Calculated properties

1. Ga₂BN₃ [#44]: DD-RSH-CAM computed band-gap energy 4.6 eV
2. NbSe2 [P63/mmc]: optB88-vdW (remark: doubtful: it includes the strain energy of another functional's geometry) formation energy from the elements -0.9 eV per atom
3. V₃Nb₅ [#123], on the lattice of V3Mo5: AM05 density of electronic states g(E) within roughly 0.2 eV on either side of the Fermi level 1.472 states/eV per atom
4. Ba₂GaSe₄ [#14]: hybrid DFT (HSE06) computed band-gap energy 1.9 eV; vs lab value: band gap 1.63 eV (UV/vis/NIR diffuse reflectance)
5. GaAl₂Sb₃ [#156], P3m1 order with 17% unlike pairs: hybrid DFT (HSE06) calculated density 4.636 g/cc, ⟨dNN⟩ 2.664 Å, a-axis lattice constant 4.342 Å, lattice constant c 21.46 Å
6. Cr₃S₄ [#148], at 4 GPa: DFT (r2SCAN) relative volume change -4.367 %
7. Rb2IrBr5 [P4/mmm]: DFT (r2SCAN) calculated density 4.535 g/cc, ⟨dNN⟩ 2.797 Å, a-axis lattice constant 7.394 Å, lattice constant c 5.108 Å, average distance from the Rb site to its 10 nearest neighbors 3.664 Å
8. C₁₀H₈Cl₂F₂N₂Pt [#2], at 0.5 GPa: r²SCAN+D3(BJ) computed band-gap energy 2.6 eV
9. FePbGe [#127]: MACE-MPA-0 (machine-learned potential) volume 19 A^3/atom
10. HfCuIr2Co2Al2 [P-4m2]: MACE-MPA-0 (machine-learned potential) volume 14 A^3/atom
11. lead thiosilicate [#40]: TM hole eff. mass (directional harmonic avg.) 0.954 m_0
12. NbCoGe [#62]: DFT (PBEsol) formation energy from the elements -0.6 eV per atom
13. CsNaMgPb [#40], +1.5% uniaxial strain along [001]: DFT (PBEsol) energy relative to the unstrained structure 0.557 meV atom⁻¹, uniaxial tensile stress (negative in compression) 0.298 GPa
14. yttrium disulfide [#136]: SCAN R at 589 nm 3.612 %, refractive index at a wavelength of 589 nm 1.226, Im(ñ) at 589 nm 0.364, refractive index at a wavelength of 193 nm 2.054, Im(ñ) at 193 nm 0.784
15. CsCl-type ScAs [Pm-3m]: WC (remark: doubtful) average Fermi velocity 2.911 10⁵ m/s
16. RhCu₂Al₄ [#65], -1% biaxial strain in the (001) plane: PET-OMat-S (machine-learned potential) volume 14 A^3/atom
17. La₄RuAg₂ [#12], at 6 GPa: OFR2 density of electronic states g(E) within roughly 0.2 eV on either side of the Fermi level 0.792 states/eV per atom
18. Hg₃Zn₂S₅ [#8]: hybrid DFT (HSE06) average distance from the S site to its 4 nearest neighbors 2.482 Å
19. Hf2Mn2N [Cmmm]: DFT (PBEsol) density of electronic states g(E) within roughly 0.2 eV on either side of the Fermi level 0.712 states/eV per atom, spin polarization around the Fermi energy -22.10 %, Hill shear modulus 99.72 GPa, Young's modulus (Voigt–Reuss–Hill average) 250.7 GPa, highest spin magnetic moment among all atomic sites 1.711 Bohr magnetons, polycrystalline Poisson's ratio ν (Hill average) 0.257
20. C3S [#140]: MACE-MPA-0 (machine-learned potential) formation energy from the elements -3.1 eV per atom; vs lab value: Ca3SiO5 (phase not stated): formation enthalpy -688.4 kcal/mol (298 K)
21. LaAg₂Sn₂ [#139]: SCAN+rVV10 volume 24 A^3/atom
22. IrWO4 [I41md], +1.6% uniaxial strain along [100]: vdW-DF-cx density of electronic states g(E) within roughly 0.4 eV on either side of the Fermi level 0.495 states/eV per atom
23. IrPdGe [#129]: DFT (LDA) computed band-gap energy 0.0 eV
24. SrCo₂O₃ [#65]: hybrid DFT (HSE06) (remark: doubtful: it includes the strain energy of another functional's geometry) formation energy from the elements -1.7 eV per atom